First-principles data

PBEsol0 gives Mg4CdZnO6 (space group Pm) a volume per atom of 15.0 Å³/atom.
PBEsol predicts that zirconium carbosulfide MAX phase (+3% (10-10) biaxial strain) has a bulk resistivity at room temperature of 16.9 μΩ-cm. Experiment gives unstrained Zr2CS (211 MAX phase, hexagonal, P63/mmc) a resistivity of 176 μΩ cm (ceramic, 99.2% dense, 293.15 K, four-probe).
optB86b-vdW predicts that BaCe2Se3 (space group P-3m1) has a volume per atom of 28.7 Å³/atom.
PBEsol predicts that PtRuZrSc (space group F-43m, no. 216) (+2% biaxial (001) strain at constant perpendicular cell length) (remark: without LO-TO splitting) has a highest Γ-point phonon frequency of 240 cm^-1.
PET-OMat-S (machine-learned potential) gives NiHfGe2 (space group P4/nmm, no. 129) a bulk modulus B_0 of 127 GPa.
PBEsol predicts that Nb4N2SnS (space group P-6m2, no. 187) has an average DOS within approximately ±0.2 eV of the Fermi level of 0.683 states/eV per atom, a Voigt–Reuss–Hill shear modulus of 54.55 GPa, an E_VRH of 149.1 GPa, a C11 of 224.3 GPa, a C12 of 145.4 GPa and a C13 of 167.8 GPa.
r2SCAN predicts that AlBP2 (space group P-4m2, no. 115) ([110] axis strained uniaxially by -0.5%) has a volume per atom of 15.8 Å³/atom.
HSE06 gives TiCo5S6 (space group P-31m) a calculated energy gap of 0.00 eV.
BEEF-vdW gives MoKLiO4 (space group I-4, no. 82) an electron effective mass m* of 2.99 m0.
HSE06 predicts that Mg2Si2PSb2As (space group C2, no. 5) has an electron effective mass m* of 0.22 m0.
PBEsol predicts that ZnCdGeO4 (space group Imma, no. 74) has a calculated energy gap of 0.62 eV.
HISS predicts that YLa2Ag (space group I-4m2, no. 119) has a mean magnitude of the group velocity on the Fermi surface of 2.588 10⁵ m/s.